compound	space group	system	method	remark	result	observed
CaMgZn2Ga	I-4m2	-	PET-MAD-S 1.6 (machine-learned potential)	-	E_form -0.32 eV/atom	-
Mg3NiO4	Pm-3m	-3% uniaxial strain along [110]	PBEsol+SOC	-	net spin moment 0.00 Bohr magnetons per atom	-
NaAlI4	No. 82	-	PET-OMat-S (machine-learned potential)	-	B_0 3 GPa	-
AgZn2GaTe4	No. 121	-	SG4	without LO-TO splitting	highest-frequency Γ mode without LO–TO splitting 207 1/cm	-
ZrIr7	No. 225	-	r2SCAN	-	unit-cell parameter a 7.794 Å; ρ 20.16 g/cm^3; average nearest-neighbor distance 2.756 Å	-
Zr3S4Se2	No. 156	-	r²SCAN+rVV10	without LO-TO splitting	highest-frequency Γ mode without LO–TO splitting 340 1/cm	-
Cu2SiS3	No. 44	-	HSE06	-	computed band-gap energy 1.21 eV	Cu2SiS3 (phase not stated): band gap 2.56 eV
HfCuAl	No. 187	-	r²SCAN+rVV10+SOC	-	density of states within about 0.2 eV of the Fermi energy 0.519 states/eV per atom	-
Ta2CrCu	No. 225	-	PBEsol	without LO-TO splitting	highest-frequency Γ mode without LO–TO splitting 242 1/cm	-
V2Pd5Pt	No. 139	-	SevenNet-0 (machine-learned potential)	-	B_0 167 GPa	-
Ba2SrWO6	Fm-3m	on the lattice of Ba2SrSeO6	r²SCAN+D3(BJ)-ATM	without LO-TO splitting	highest-frequency Γ mode without LO–TO splitting 934 1/cm	-
Y2B2O4SeS	No. 8	-	r2SCAN	-	lowest optical-branch frequency at the BZ center (negative for an imaginary mode) 77.23 1/cm; mean high-frequency relative permittivity 3.761; directionally averaged long-wavelength refractive index 1.940	-
In3P2Sb	No. 115	-	PET-MAD-S 1.6+D3(BJ) (machine-learned potential)	without LO-TO splitting	highest-frequency Γ mode without LO–TO splitting 321 1/cm	In3P2Sb (alloy, F-43m): highest zone-centre phonon 295 cm⁻¹ (film, room-temperature Raman scattering)
Mg3HgTe4	P-43m	-1.5% uniaxial strain along [001]	PET-OMat-S (machine-learned potential)	-	lowest optical-branch frequency at the BZ center (negative for an imaginary mode) 29.53 1/cm	-
Ba3In2O6	No. 139	+4.5% shear, axes [110] and [001]	r2SCAN	-	elastic strain energy 4.505 meV atom⁻¹; τ_shear 1.844 GPa	-
ZrTiAg	No. 107	-	PBEsol	-	E_form -0.09 eV/atom	-